Calculated properties

[r²SCAN+U] AuO6TaW (space group C2221): heat of formation = -2.2 eV per atom
[DFT (r2SCAN)] Al3Hf6Pd4Pt4Sn3 (space group P-4m2): K_0 = 157 GPa
[hybrid DFT (HSE06)] ZnP2 (space group I41/amd): computed VBM–CBM gap = 0.0 eV; vs experiment: ZnP2 (P41212): band gap 2.21 eV (optical spectra)
[DFT (r2SCAN)] Mn2CrAl (space group Fm-3m), (100) surface: γ_surf = 1.8 J m-2
[DFT (r2SCAN)] B2BiO6Y (space group R-3): K_0 = 139 GPa
[r²SCAN+U] LiMnO4P (space group Cmcm): heat of formation = -2.5 eV per atom
[DFT (r2SCAN)] NaCu5S3 (space group P6322): cell volume per atom = 16 A^3/atom
[DFT (r2SCAN)] Co2Ni3Be4Si2 (space group Immm), (011) surface: work function φ = 4.6 eV
[DFT (r2SCAN)] RuSbS (space group P21/c): cell volume per atom = 18 A^3/atom
[DFT (r2SCAN)] NiPt2Si3 (space group P212121): crystallographic density D_x = 10.45 g cm⁻³, formation energy ΔE_cp relative to the most competing phases = 13 meV per atom, cohesive energy per atom = 5.61 eV per atom, DOS at the Fermi level = 0.25 per eV per atom
[hybrid DFT (HSE06)] As5O14Sc (space group P21): computed VBM–CBM gap = 4.0 eV
[r²SCAN+rVV10] Ge3Rh2Te3 (space group Cc): cell volume per atom = 22 A^3/atom